Co (space group Fm-3m), (110) surface, 4.9 Å film | DFT-PBEsol | work function Φ 4.49 eV; vs observed: Co (fcc, Fm-3m): work function 5 eV
double perovskite Sr2AlTaO6 (space group Fm-3m), neutral Sr antisite on the Al site, 40-atom cell | DFT-PBEsol (remark: doubtful) | cell spin magnetic moment 0.997 Bohr magnetons | largest atomic spin magnetic moment 0.146 Bohr magnetons
In3Ga3S2Se4 (space group Cm), 2D form, 2 layers | SevenNet-l3i5+D3(BJ) (machine-learned potential) | energy of cleavage 0.27 J/m^2
Ca2GeO4 (space group P21/c), neutral O vacancy (site 4 of 4), 28-atom cell, from the pure elements | DFT-PBEsol | formation energy E_f 3.65 eV
TaWO4 (tantalum tungsten oxide) (space group Cmmm), O-site Cl (next to 1 Ta and 2 W), 12.5% Cl | DFT-PBEsol | mean dopant-site bond length (CN = 3) 2.424 angstrom
Ti3GeO8 (space group P2/m), neutral O vacancy (site 4 of 4), 48-atom cell | DFT-PBE | calculated width of the largest electronic gap close to EF 1.854 eV | calculated E_LUMO − E_HOMO 0.051 eV
W2Mo2S2Te5Se (space group Pm) | PET-OMAD-S+D3(BJ) (machine-learned potential) | volume per atom 20.9 Å³ per atom
Al6PAs5 (space group Cm), neutral As vacancy (site 1 of 5), 24-atom cell, from the pure elements | PET-MAD-S 1.6 (machine-learned potential) | formation energy E_f 4.22 eV
BeZnO2 (beryllium zinc oxide) (space group P3m1), (11-20)-oriented surface, 4.5 Å film | DFT-HSE06 | ionisation energy 7.31 eV
Hf4Co7Ge6 (space group Im-3m), Nb substituting for Hf, 12.5% Nb | DFT-PBE | cell length a 7.838 angstrom | mean dopant-site bond length (CN = 12) 2.774 angstrom | volume change per atom -0.552 %
SrPbTi2O6 (strontium lead titanium oxide) (space group Pmm2), neutral O self-interstitial, 40-atom cell | r2SCAN0 | calculated width of the largest electronic gap close to EF 4.194 eV | calculated E_LUMO − E_HOMO 4.194 eV; vs observed: Pb0.5Sr0.5TiO3 (alloy): optical gap 3.55 eV (film)
In2GaSb3 (indium gallium antimonide) (space group Imm2), (010)-oriented surface, 13.5 Å film | DFT-PBEsol | ionisation energy 4.45 eV
SnGeSiN4 (space group Pm), neutral Ge antisite on the Si site (site 1 of 2), 28-atom cell, from the pure elements | DFT-PBEsol | formation energy E_f 2.02 eV
vacancy-ordered double perovskite Cs2SnCl6(110), 11.0 Å film | DFT-PBEsol | electron affinity 4.46 eV
TaMoS2Te2 (space group P-6m2), Te-site I, 1 in 8 | DFT (LDA) (remark: doubtful: it includes the strain energy of another functional's geometry) | substitution energy E_sub -0.40 eV
ordered Mg0.75Zn0.25O (space group Pm-3m), neutral Mg vacancy, 32-atom cell | LAK (remark: doubtful: the moment doesn't fit the electron count, so bands are partly filled on this k-mesh) | cell spin magnetic moment 0.890 Bohr magnetons | largest atomic spin magnetic moment 0.058 Bohr magnetons
CeRuPO (space group P4/nmm) | DFT-PBE | density of states within about 0.2 eV of the Fermi energy 0.275 states/eV per atom | spin polarization near the Fermi level -4.46 % | largest atomic spin magnetic moment 1.014 Bohr magnetons
ordered Sn0.5Si0.5O2(010) (space group Cmmm), 6.4 Å film | SevenNet-0 (machine-learned potential) | specific surface energy 0.89 J/m^2
SnSi4C5 (space group P3m1), neutral Si vacancy (site 3 of 4), 30-atom cell | DFT-PBE (remark: doubtful: the moment doesn't fit the electron count, so bands are partly filled on this k-mesh) | calculated E_LUMO − E_HOMO 0.000 eV | calculated width of the largest electronic gap close to EF 0.746 eV
TaNbO5 (tantalum niobium oxide) (space group Pm), neutral Ta self-interstitial, 28-atom cell, from the pure elements | DFT-PBEsol | formation energy E_f 1.53 eV
CoNiAsSb(11-20) (space group P3m1), 5.6 Å film | DFT-PBEsol | work function Φ 4.72 eV
Ge2Al2S5 (space group P-3m1), 2D form, 1 layer | DFT-PBEsol | ionisation energy 5.41 eV
CdO (cadmium oxide) (space group Fm-3m), (110)-oriented surface, 5.0 Å film | WC | calculated Eg 0.00 eV; vs observed: bulk CdO (Fm-3m): optical gap 2.2 eV
SrH4O3 (space group Pmc2_1) | HSE06@PBE | calculated lowest direct band-gap energy E_dir 6.279 eV
ilmenite-type ZnSnO3(0001) (space group R-3), 18.7 Å film | PBEsol+D3(BJ) | ionisation energy 6.81 eV
HfNbW4Zr2Si8 (space group Pm) | PET-OMat-S (machine-learned potential) | formation energy -0.37 eV per atom
Li5NCl2 (space group P2/m) | DFT-PBE | average distance from N to its 8 nearest neighbors 2.104 angstrom
InGaS3 (space group R32) | SevenNet-l3i5+D3(BJ) (machine-learned potential) | K0 85 GPa
In2AsSb (space group P3m1), (11-20) surface, 8.9 Å film | DFT-HSE06 | calculated lowest direct band-gap energy E_dir 1.595 eV; vs observed: InAs0.50Sb0.50 (alloy, zinc blende, F-43m): band gap 0.11 eV (film, 5 K, magneto-infrared transmission)
YBiTe3 (yttrium bismuth telluride) (space group R3m), 2D form, 2 layers | HSE06@PBE (remark: doubtful) | ionisation energy 6.36 eV
WSTe (space group P-3m1), 2D form, 3 layers | PBE+D3(BJ) (remark: doubtful) | ionisation energy 4.97 eV
BaSrZrPbO6 (space group F-43m) | TASK (remark: doubtful) | directionally averaged hole effective mass (harmonic mean) 1.179 m_e